- barium magnesium fluoride (BaMgF4) (Cmc21): vdW-DF2 a-axis lattice constant 4.204 angstrom, lattice parameter b 14.821 angstrom, cell parameter along the c axis 5.950 angstrom [measured: a = 4.119, b = 14.476, c = 5.813 Å (100 K, diffraction, on the paper's own axes)]
- neodymium orthoferrite (NdFeO3) (Pnma): DFT-r2SCAN a-axis lattice constant 5.616 angstrom, lattice parameter b 7.763 angstrom, cell parameter along the c axis 5.445 angstrom [measured: a = 5.584, b = 7.764, c = 5.453 Å (powder XRD, on the paper's own axes)]
- Sc3CrO6 (R-3): DFT-PBE a-axis lattice constant 8.823 angstrom, cell parameter along the c axis 10.275 angstrom [measured: a = 8.82, c = 10.22 Å]
- L21 Ni2TiSn: HSE06+D3 a-axis lattice constant 5.959 angstrom [measured: a = 6.095 Å (full-Heusler cubic, powder)]
- Th3P4-type La3Te4: DFT-r2SCAN a-axis lattice constant 9.717 angstrom [measured: a = 9.621 Å (Th3P4 type)]
- wurtzite-stannite copper cadmium germanium sulfide (Pmn21): r2SCAN-L a-axis lattice constant 7.723 angstrom, lattice parameter b 6.560 angstrom, cell parameter along the c axis 6.311 angstrom [measured: a = 7.702, b = 6.549, c = 6.293 Å (orthorhombic wurtzite-like, diffraction, on the paper's own axes)]
- C15 ZrV2 (Fd-3m): rev-vdW-DF2 a-axis lattice constant 7.299 angstrom [measured: a = 7.43 Å (diffraction)]
- B2 ScRu: AM05 a-axis lattice constant 3.165 angstrom [measured: a = 3.203 Å (experimental lattice constant quoted from earlier work)]